{"formula": "Sc3Cu4Si4", "sg": "Immm, no. 71", "xc": "GGA-PBEsol", "G-modulus [GPa]": 89, "Young's modulus [GPa]": 217}
{"formula": "Ag2CrO2", "sg": "P-3m1, no. 164", "xc": "r²SCAN", "magnetic moment [μB per atom]": 0.55}
{"formula": "SrMnAsF", "sg": "P4/nmm", "case": "(103) surface", "xc": "r²SCAN", "remark": "may be polar", "surface energy [J/m^2]": 0.92}
{"formula": "Ni2PtSi4", "sg": "R-3m, no. 166", "xc": "r²SCAN", "cell volume per atom [Å3/atom]": 13.6}
{"formula": "LaCuTeS", "sg": "P21/c", "case": "(102) surface", "xc": "r²SCAN", "surface energy [J/m^2]": 0.53}
{"formula": "V2GaC MAX phase", "xc": "r²SCAN", "⟨ε2^inter⟩ (λ = 800–2500 nm)": 25.3, "average C_abs/V of a small sphere in water (λ = 700–1350 nm) [μm² per μm³]": 5.9, "average C_abs/V of a small sphere in water (λ = 400–700 nm) [μm² per μm³]": 10.6}
{"formula": "columbite CaNb2O6", "case": "temperature: 300", "xc": "HSE", "BTE-predicted c-direction phonon thermal conductivity κph at 300 K in HSE06 [W/(m·K)]": 5.58}
{"formula": "Mg2ZnO3", "sg": "P-3m1, no. 164", "xc": "r²SCAN", "ΔEf [eV per atom]": -2.49}
{"formula": "Ba3Ru2O9", "sg": "R-3m, no. 166", "xc": "r²SCAN", "bulk modulus K [GPa]": 105}
{"formula": "(100) FeSi-type PtAl surface", "xc": "r²SCAN", "electron work function [eV]": 4.48}
{"formula": "Cu3PSe4", "sg": "I-42m, no. 121", "xc": "HSE", "calculated smallest direct gap [eV]": 1.01, "calculated fundamental gap including spin–orbit effects [eV]": 0.88, "experimental value": "Cu3PSe4 (Pmn21): band gap = 1.35 eV (optical band gap)"}
{"formula": "TmCuSe2", "sg": "P3m1, no. 156", "xc": "r²SCANh", "remark": "4f moments left out", "magnetic moment [μB per atom]": 0.00}
{"formula": "calcite-type GaBO3", "xc": "r²SCAN", "largest principal value of the lattice thermal conductivity tensor at 300 K calculated with the r²SCAN functional [W/(m·K)]": 17.51}
{"formula": "Sn2P2Se6", "sg": "Pc, no. 7", "xc": "r²SCAN+rVV10", "bulk modulus K [GPa]": 22}
{"formula": "Mn6AlSi", "sg": "C2/m, no. 12", "xc": "r²SCAN", "ΔEf [eV per atom]": -0.20}
{"formula": "La4Ga2Sn5", "sg": "P2/m, no. 10", "xc": "r²SCAN", "magnetic moment [μB per atom]": 0.00}
{"formula": "ordered AlSb0.5As0.5", "sg": "I-42d, no. 122", "xc": "r²SCAN+rVV10", "volumetric mass density [g/cc]": 4.04, "signed distance to the hull of all other phases (positive above) [meV atom⁻¹]": 18, "cohesive energy of the solid [eV per atom]": 3.74}
{"formula": "GaSbO4", "sg": "Cmmm, no. 65", "xc": "r²SCANh", "remark": "without LO-TO splitting", "highest optical phonon frequency at Γ [cm^-1]": 815}
{"formula": "Sn2Te3", "sg": "R-3m", "xc": "HSE", "volumetric mass density [g/cc]": 6.41, "signed distance to the hull of all other phases (positive above) [meV atom⁻¹]": 25}
{"formula": "Ta4Ru", "sg": "R-3m, no. 166", "xc": "r²SCAN, from the Fermi surface", "directionally averaged Drude plasma energy [eV]": 5.20}
{"formula": "La2Te", "sg": "I4/mmm", "case": "(001) surface", "xc": "r²SCAN+rVV10", "electron work function [eV]": 2.26}
{"formula": "Y2Te2Se", "sg": "Immm", "xc": "HSE06+D3", "cell volume per atom [Å3/atom]": 30.5}
{"formula": "Zr3N", "sg": "R-3c, no. 167", "xc": "r²SCAN", "bulk modulus K [GPa]": 140}
{"formula": "Bi5Ti2O12", "sg": "C2/m, no. 12", "xc": "r²SCAN, with independent particles", "optical constant k of the film at 365 nm": 0.98, "refractive index n of the film at 365 nm": 2.92}